Computed values

Compound	Symmetry	Functional	Remark	Result	expt.
BiSc2O2	I4/mmm	DFT-r2SCAN	-	total magnetic moment per atom 0.00 μB per atom	-
NaNbO3 (sodium niobate)	P-1	DFT-r2SCAN	with most of the surface rearranged	weighted surface energy γ̄ (Wulff shape) 0.41 J m-2; percentage area of the main crystallographic form in the equilibrium habit 33 %; Wulff shape flatness 1.39; elongation of the equilibrium crystal shape 2.08; equilibrium crystal shape (ECS) sphericity Ψ 0.81; formation energy of a 5 nm nanoparticle -2.627 eV per atom	-
D022 TaNi3	-	DFT-r2SCAN	-	volume 12.0 Å³/atom	volume = 12.26 Å³/atom (diffraction)
Mn2Pd5I	P-4m2	DFT-r2SCAN	-	computed energy gap 0.00 eV	-
CaCe2NdAl3SiO12	C2/c	r2SCAN+U	-	volume 10.4 Å³/atom	-
K40BiCu7O16Se8	Fmm2	HSEsol	-	volume 26.6 Å³/atom	-
TiZnGa2	Pmma	DFT-r2SCAN	-	density ρ 7.06 g/cc; decomposition energy (negative if stable) -10 meV/atom; cohesive energy per atom 3.37 eV per atom; N(EF) 0.26 per eV per atom	-
LiMgB3C3	P6322	DFT-HSE06	-	computed energy gap 1.68 eV	-